Simulation summary

At the SevenNet-l3i5 (machine-learned potential) level, orthorhombic CdHgSe₃Zn [Imm2, No. 44] shows a formation enthalpy of -0.50 eV atom⁻¹.
At the PET-OMAD-S (machine-learned potential) level, rutile-type silica (6 GPa) shows a mean atomic volume of 7.7 Å³ per atom. Experimentally, SiO2 (P42/mnm) at ambient pressure has a volume of 7.75 Å³/atom (diffraction).
At the r2SCAN level, trigonal Pt₂SSe₂Te [P3m1, No. 156] shows a near-Fermi-level density of states (DOS, window half-width ≈ 0.2 eV) of 0.500 states/eV per atom.
At the PBEsol level, tetragonal CaF₆Na₂Zn [P4/mmm, No. 123] shows a mean atomic volume of 14.9 Å³ per atom.
According to LDA, rhombohedral Co₇Ge₃Si₃Ti₄ [R3m, No. 160] ((0001) biaxial strain, ε∥ = -3%, ε⊥ = 0) has a calculated energy band gap of 0.00 eV.
According to PET-OMat-S (machine-learned potential), simple cubic germanium has a C11 of 175.5 GPa, a C12 of 30.62 GPa and a C44 of -2.48 GPa.
At the MACE-MPA-0 (machine-learned potential) level, tetragonal FeNi₃Pd₂ [P4mm, No. 99] shows a formation enthalpy of 0.01 eV atom⁻¹.
According to GFN1-xTB (tight binding), WZ indium arsenide (-2% [1-100] uniaxial strain) (remark: without LO-TO splitting) has a highest-frequency Γ mode without LO–TO splitting of 235 1/cm. Measurements on InAs (P63mc) find a highest zone-centre phonon of 217.2 cm⁻¹ (nanostructure, 78 K, Raman scattering).
According to PBE, orthorhombic NbCl₅ (niobium pentachloride) [Cmcm, No. 63] (remark: doubtful: it includes the strain energy of another functional's geometry) has a formation enthalpy of -0.88 eV atom⁻¹. Measurements on NbCl5 (monoclinic, C2/m) find a formation enthalpy of -797.5 kJ/mol (298 K).
At the HSE06 level, CuNbO3 [R-3c] (-2% biaxial strain in the (0001) plane) shows a calculated energy band gap of 1.35 eV. Measurements on unstrained CuNbO3 (C2/m) find a band gap of 1.89 eV (powder, diffuse reflectance).
At the PET-OMat-S+D3(BJ) (machine-learned potential) level, monoclinic GeHf₂N₄ [Pm, No. 6] (remark: without LO-TO splitting) shows a highest-frequency Γ mode without LO–TO splitting of 871 1/cm.
According to LDA, tetragonal Ba₂CuHgO₄ [P4/mmm, No. 123] (+1.5% isotropic strain within the (001) plane) has a lowest zone-center optical phonon frequency (negative if imaginary) of 59.78 1/cm.
At the PBE level, CdZnSSe [P3m1] (-1% biaxial strain in the (0001) plane) shows a (0001) out-of-plane strain of 0.698 %.
According to PET-OMat-S (machine-learned potential), orthorhombic BeCd₂SSe₂ [Imm2, No. 44] has a mean atomic volume of 23.8 Å³ per atom.
At the PBE level, orthorhombic H₄NaRb₃ [Pmmm, No. 47] (remark: doubtful) shows a hole effective mass mh* harmonically averaged over directions of 0.859 m_e.
According to LDA, monoclinic As₂BIn₇P₆ [Pm, No. 6] has a ρ of 5.098 g cm⁻³, an average nearest-neighbor distance ⟨dNN⟩ of 2.384 Å, a unit-cell parameter a of 7.010 Å, a unit cell dimension b of 4.049 Å, a c lattice constant of 13.39 Å and a conventional-cell β of 99.58 deg.
According to GW (G0W0 from PBE), orthorhombic As₂B₃Sb [Imm2, No. 44] has a calculated lowest direct band-gap energy E_dir of 1.957 eV.
At the WC level, LaTaO4 [P2/c] (+1% uniaxial strain along [001], other dimensions held) shows a calculated energy band gap of 3.81 eV.
At the r2SCAN level, rhombohedral InPbS [R-3m, No. 166] (1 GPa) shows a near-Fermi-level density of states (DOS, window half-width ≈ 0.2 eV) of 0.534 states/eV per atom.
At the LAK level, hexagonal MoN₃W₂ [P-6m2, No. 187] (-2% [1-100] uniaxial strain) shows a near-Fermi-level density of states (DOS, window half-width ≈ 0.2 eV) of 0.524 states/eV per atom.
At the SevenNet-l3i5+D3(BJ) (machine-learned potential) level, tetragonal InN₅Sc₄ [I4/mmm, No. 139] (+0.75% isotropic strain within the (001) plane) shows an E_strained − E_unstrained of 1.658 meV/atom and an average in-plane stress (σxx + σyy)/2 (tensile > 0) of 2.993 GPa.
According to LDA, trigonal Al₅As₈Ga₃ [P3m1, No. 156] ((11-20) biaxial strain, ε∥ = +2.4%, ε⊥ = 0) has a hole effective mass mh* harmonically averaged over directions of 0.147 m_e, an E_strained − E_unstrained of 13.87 meV/atom and an average in-plane stress (σxx + σyy)/2 (tensile > 0) of 3.949 GPa.
According to PBE+D3(BJ), NbSTe [P-6m2] has a mean atomic volume of 21.5 Å³ per atom.
According to r2SCAN, tetragonal CNNbTi [P4/mmm, No. 123] (cell parameters taken from HfNbCN) has a lowest zone-center optical phonon frequency (negative if imaginary) of 183.9 1/cm.